Simulation summary

formula & space group & system & method & remark & computed band-gap energy [eV] & experimental value \\
\hline
Hf3ZrSe8 & P-42m & - & HSE & - & 1.1 & - \\
orthorhombic perovskite CaHfO3 & - & +1% biaxial strain parallel to (100) & HSE06@PBE & - & 6.4 & - \\
Sn3Ge3Si2 & P3m1 & (11-20) in-plane biaxial strain of +1%, no out-of-plane cell relaxation & r²SCAN & - & 0.0 & - \\
CdSSe4 & Pmn21 & under uniaxial strain of +0.8% in the [100] direction & HSE06@PBE & - & 1.3 & - \\
Zn2SSe & P3m1 & under uniaxial strain of -0.75% in the [0001] direction & DFT-LDA & - & 1.4 & - \\
SbInSe2Te & R3m & - & PBE+D3(BJ) & doubtful: the gap is so narrow that the bands may be crossed or inverted & 0.1 & - \\
WMoS2Se2 & Pm & +2% biaxial strain parallel to (001) & r²SCAN+rVV10 & - & 0.5 & WMoS2Se2 (alloy, P63/mmc): optical gap = 1.74 eV (nanostructure, UV-Vis absorbance) \\
α-Si3N4 & - & [11-20] axis strained by -2.4%, remaining dimensions unchanged & HSE06@PBE & - & 6.2 & unstrained Si3N4 (P31c): optical gap = 5.6 eV (powder, diffuse reflectance edge) \\